First-principles data

We ran TASK on Po$_{3}$Bi$_{2}$ in R$\bar{3}$m and found that its computed energy band gap is 0.30 eV.
When ZrCs2Cl6 (Fm-3m) is measured, the optical gap is 4.77 eV (nanostructure, UV-visible absorption onset). When a (111) slab of vacancy-ordered double perovskite ZrCs$_{2}$Cl$_{6}$ (12.0 Å film) is calculated with TPSS, the computed energy band gap is 3.98 eV.
We ran rev-vdW-DF2 on the (100) surface of FeSbSe in P21/c (11.3 Å film) and found that its computed energy band gap is 0.00 eV.
We ran N12-SX on the (001) surface of Sr4CaO5 in I4/m (10.1 Å film) and found that its computed energy band gap is 3.29 eV.